ordered AlP$_{0.5}$As$_{0.5}$ in P$\bar{4}$m2, +4.5% biaxial strain in (001), no Poisson relaxation by HSEsol -> calculated band gap E$_g$ 1.9 eV
marcasite FeS2 in Pnnm, +3% uniaxial strain along [001] by PBEsol -> lattice parameter a 4.323 Å, lattice constant b 5.327 Å, unit cell dimension c 3.447 Å, calculated density 5.020 g/cm3, average distance from each atom to its closest neighbor 2.192 Å, min. Fe–1NN distance 2.192 Å; vs measured: FeS2 (marcasite, Pnnm): a = 4.447, b = 5.429, c = 3.385 Å (single crystal, 160 K, Pnnm setting, single-crystal X-ray diffraction, on the paper's own axes); unstrained FeS2 (marcasite, Pnnm): density = 4.8 g/cm³
NaSbN2 in R-3m by PW91+SOC -> directionally averaged hole effective mass (harmonic mean) 1.782 m_e
HfMoWC2 in R3m by MACE-MPA-0 (machine-learned potential) -> incompressibility 269 GPa
TiTaRu2 in P4/mmm by SevenNet-l3i5 (machine-learned potential) -> elastic tensor component C$_{44}$ 62.50 GPa, Poisson's ratio (Voigt–Reuss–Hill average) 0.413, aggregate compressional wave velocity V$_P$ 5.248 km/s, polycrystalline shear wave velocity 2.020 km/s, elastic Debye temperature θ$_D$ 274.5 K
3R-copper indium oxide, at 3 GPa by PBEsol (remark: without LO-TO splitting) -> ω$_{max}$(Γ) 674 cm-1; vs measured: CuInO2 (3-layer polytype, R-3m) at ambient pressure: highest zone-centre phonon = 678 cm⁻¹ (powder, Raman)
Pd3Rh in Pm-3m by PBEsol -> atomic volume 14 Å3/atom
NaN3 in R-3m, at 5 GPa by PBE0@PBE -> calculated band gap E$_g$ 5.8 eV
antifluorite sodium oxide by PBEsol -> softest optical mode frequency at q = 0 (negative if unstable) 239.2 cm-1, orientation-averaged phonon thermal conductivity at 300 K 8.055 W/m-K, mean κ$_{lat}$ of the monoisotopic crystal at T = 300 K 8.056 W/m-K
m-lanthanum niobate, at 12 GPa by PBEsol -> atomic volume 13 Å3/atom; vs measured: LaNbO4 (C2/c) at ambient pressure: volume = 13.85 Å³/atom (diffraction)
AlB$_2$N$_3$ in I$\bar{4}$m2, -1% biaxial strain parallel to (100) by LDA (remark: doubtful) -> directionally averaged hole effective mass (harmonic mean) 0.830 m_e
Ga$_2$BAs$_3$ in I$\bar{4}$m2 by PBEsol -> atomic volume 20 Å3/atom
hcp rubidium by PW91 -> electronic density of states near the Fermi level (within about 0.2 eV) 0.889 states/eV per atom
rhombohedral trinickel diselenide in R32 by PET-OMAD-S (machine-learned potential) (remark: without LO-TO splitting) -> ω$_{max}$(Γ) 280 cm-1
B2 CaCd in Pm-3m by SCAN -> electronic density of states near the Fermi level (within about 0.2 eV) 0.573 states/eV per atom, mean carrier speed at the Fermi energy 8.181 10⁵ m/s
rhombohedral YOF in R-3m, at 5 GPa by SevenNet-0 (machine-learned potential) -> atomic volume 13 Å3/atom; vs measured: YOF (R-3m) at ambient pressure: volume = 13.10 Å³/atom (diffraction)